Computed values

Formula	Space group	Method	Result	measured
NaMn2TlAs2	P4/nmm	r2SCAN	largest atomic moment 3.92 μB; magnetisation 0.00 T; lead of parallel spins over the best other order -410 meV per magnetic atom	-
orthorhombic barium magnesium tetrafluoride (BaMgF4)	Cmc21, orthorhombic	HSE06	net moment 0.0 μB/atom	-
hexagonal Cu4S5	P63/mmc, hexagonal	PBE	energy of formation -0.2 eV/atom	-
orthorhombic K2Mn3S4	Ibam, orthorhombic	PBE	volume 23 Å³/atom	-
LiBO2	Pmc21	HSE06	calculated band gap 8.4 eV	LiBO2 (P21/c): optical gap 7.56 eV (vacuum-UV transmission cutoff)
rhombohedral KAu3(CN)4	R-3m, rhombohedral	r2SCAN	volume 20 Å³/atom	-
cubic Fr2NaSbCl6	Fm-3m, cubic	HSEsol	calculated least direct gap 4.00 eV; calculated band gap with spin-orbit coupling 3.72 eV; density 4.28 g/cm³; energy above competing phases -1 meV/atom	-
triclinic iron titanium trioxide (FeTiO3)	P-1, triclinic	r2SCAN+U+rVV10	volume 11 Å³/atom	FeTiO3 (R-3): volume 10.53 Å³/atom (diffraction)
BaCuB2O5	C2	PBE	density 4.07 g/cm³; energy above competing phases 29 meV/atom; cohesive energy 5.92 eV/atom	-
KBi(SeO4)2	R-3	r2SCAN	energy of formation -1.1 eV/atom	-
hexagonal KV3O6(SeO3)2	P63, hexagonal	HSE06	calculated least direct gap 4.11 eV	-
Mn2InO4	R3m	r2SCAN+U	net moment 0.0 μB/atom	-
rhombohedral Sr2InTaO6	R32, rhombohedral	r2SCAN	energy of formation -2.9 eV/atom	-
rhombohedral K4ZnAs2	R-3m, rhombohedral	PBE	density 2.35 g/cm³; energy above competing phases -68 meV/atom; cohesive energy 1.97 eV/atom	-
monoclinic Ni2MnO4	C2/c, monoclinic	r2SCAN+U	energy of formation -1.4 eV/atom	-
cubic rubidium hexafluoroantimonate (RbSbF6)	Fm-3m, cubic	G₀W₀@r2SCAN	least direct gap by G0W0 from r2SCAN 11.45 eV; excess of the least direct gap over the band gap by G0W0 from r2SCAN 0.00 eV	-
tetragonal CaCrO2	P4/mmm, tetragonal	r2SCAN+U	net moment 0.0 μB/atom	-
Ni2Si	P-62m	PBE	density 7.25 g/cm³; energy above competing phases -43 meV/atom; cohesive energy 5.24 eV/atom; states at Fermi level 0.33 per eV per atom	Ni2Si (orthorhombic, Pnma): density 7.4 g/cm³ (298 K)
monoclinic KBiO2	C2/c, monoclinic	r2SCAN+rVV10	density 6.31 g/cm³; energy above competing phases -46 meV/atom; cohesive energy 3.84 eV/atom	-
Sr5Mn2Sn2Te3	I4/mmm	r2SCAN	net moment 0.0 μB/atom	-
hexagonal Nb5Al3B	P63/mcm, hexagonal	PET-OMAD, Reuss's bound at 300 K, on a structure that the potential relaxed and DFT didn't	Reuss bulk modulus at 300 K by a learned potential 143 GPa	-
cubic K3AgBr4	Pm-3m, cubic	r2SCAN+rVV10	calculated band gap 2.0 eV	-
monoclinic HgCdO2	Cm, monoclinic	r2SCAN	volume 16 Å³/atom	HgCdO2 (C2/m): volume 15.04 Å³/atom (diffraction)
LaMgSn	Pnma	r2SCAN	density 5.50 g/cm³; energy above competing phases 16 meV/atom; states at Fermi level 0.70 per eV per atom	-